First-principles data

With MACE-MPA-0+D3(BJ) (machine-learned potential), we obtain for MgCd4Se3Te2 (R3m) a G_VRH of 12.13 GPa, a Hill-averaged Young's modulus of 33.19 GPa, a C11 of 63.56 GPa, a C12 of 33.53 GPa, a C13 of 29.13 GPa and a C33 of 66.42 GPa.
Calculations on LiBaB3S6 (Cc) with DFT-PBE yield an average distance from Ba to its 10 nearest neighbors of 3.376 Å.
With DFT-PBEsol, we obtain for a neutral O vacancy (site 1 of 3) in Ba3Zr2O7 (I4/mmm) (24-atom cell) a calculated widest DOS gap near the Fermi level EF of 2.389 eV and a calculated occupied-unoccupied gap of 0.017 eV.
With DFT-PBEsol, we obtain for NiCu5 (010) (C2/m) (thickness t = 3.8 Å) a surface energy σ of 1.95 J/m2.
Calculations on PtPBr (P3m1) with PBE+D3(BJ) yield an a of 3.503 Å and a unit-cell edge length c of 5.939 Å.
Calculations on a 2D sheet of Bi2InSbTe6 (Pm) (1-layer slab) with PBE+D3(BJ) (remark: doubtful) yield an electron affinity χ of 4.89 eV.
With DFT-PBEsol, we obtain for Hf4CN3 (010) (C2/m) (thickness t = 4.8 Å) a DOS near EF (about ±0.2 eV) of 0.541 states/eV per atom.
With DFT-HSE06, we obtain for a sheet of γ-InSe (R3m) (3 layers) a calculated band gap of 1.46 eV. In experiments on InSe (R3m), the band gap is 1.48 eV (nanostructure, 5 layers, 300 K, Photoluminescence).
Calculations on a neutral Ti vacancy (next to 2 C and 4 N) in Ti5CN4 (C2/m) (30-atom cell) with r2SCAN+rVV10 yield a DOS near EF (about ±0.4 eV) of 0.289 states/eV per atom.
Calculations on the (110) surface of Si2CGe (I-42d) (3.5 Å film) with rev-vdW-DF2 (remark: doubtful: it includes the strain energy of another functional's geometry) yield a surface energy σ of 1.11 J/m2.
Calculations on MgCdZn3O5 (Cm) with DFT-PBEsol (remark: doubtful) yield a hole effective mass (harmonic mean over directions) of 0.428 m_e.
Calculations on In substituting for Mg in MgZnCl4 (C2/m) (under +1.6% of biaxial strain in the (100) plane ({0001} on the underlying hexagonal axes), 1 in 6) with r2SCAN+rVV10 yield a total spin magnetic moment of the cell of 1 Bohr magnetons and a maximum spin magnetic moment on a single atom of 0.334 Bohr magnetons.